First-principles data

## rubidium tin trichloride (Cmcm, no. 63)
r2SCAN+rVV10 results
calculated Kane energy EP of the lowest direct interband transition: 0.80 eV

## NaCu3Te2 (C2/m, no. 12)
r2SCAN, of the electrons alone, at long wavelengths results
Δn: 0.588

## InAlS3 (Cmc21, no. 36)
r2SCAN+rVV10 results
highest hole effective mass in any crystal direction: 3.34 mₑ
energy separation to the next band at the valence band maximum: 0.47 eV
closest approach in energy of the next band to the lowest conduction band in the vicinity of the CBM: 0.81 eV
smallest separation ΔE_min to the next band for near-edge hole states: 0.06 eV
average in-plane hole effective mass: 1.90 mₑ

## Th3CTe (Cmcm, no. 63)
DFT-r2SCAN results
enthalpy of formation: -0.72 eV per atom

## LuCl3 (P63/mmc)
rev-vdW-DF2 results
net spin moment: 0.00 μB/atom

## NaAgY2S4 (Imma)
DFT-r2SCAN results
enthalpy of formation: -1.83 eV per atom

## Ni2ZrAl (Fm-3m)
DFT-r2SCAN results
ρ: 6.95 g/cm^3
energy above the convex hull of competing phases: 31 meV atom⁻¹
cohesive energy (E_coh): 5.25 eV per atom
density of states at the Fermi energy: 0.78 per eV per atom

## Bi2TeBr (R-3m, no. 166)
DFT-HSE06 results
calculated minimum vertical gap between the valence and conduction bands: 0.05 eV

## Lu2NCl2 (P-3m1, no. 164)
r2SCAN+rVV10 results
net spin moment: 0.00 μB/atom

## silicon diphosphide (P-3m1, no. 164)
time-dependent LDA results
main peak position of the TDDFT energy-loss function: 20.0 eV

## CuHf2Se4Br (P-3m1, no. 164)
a calculation of effective masses (r2SCAN on HSE06+D3's structure, without spin-orbit coupling) results
remark: or more
maximum directional electron effective mass: 50 mₑ

## defect chalcopyrite HgGa2S4 (I-4)
r2SCAN+rVV10 results
highest hole effective mass in any crystal direction: 1.13 mₑ
energy separation to the next band at the valence band maximum: 0.00 eV
closest approach in energy of the next band to the lowest conduction band in the vicinity of the CBM: 1.74 eV
minimum vertical separation between the two highest valence bands near the VBM: 0.00 eV

## ScTaGeH (I4/mmm, no. 139)
DFT-PBEsol results
ρ: 8.88 g/cm^3
density of states at the Fermi energy: 0.31 per eV per atom

## K3CdGa8 (I-4m2, no. 119)
DFT-r2SCAN results
V/N: 24.9 Å^3/atom

## Sr2CuO2Br (R-3m, no. 166)
optB86b-vdW results
V/N: 22.1 Å^3/atom
measured: volume = 22.21 Å³/atom (diffraction)

## BaTaVO6 (Pc, no. 7)
DFT-r2SCAN results
enthalpy of formation: -3.03 eV per atom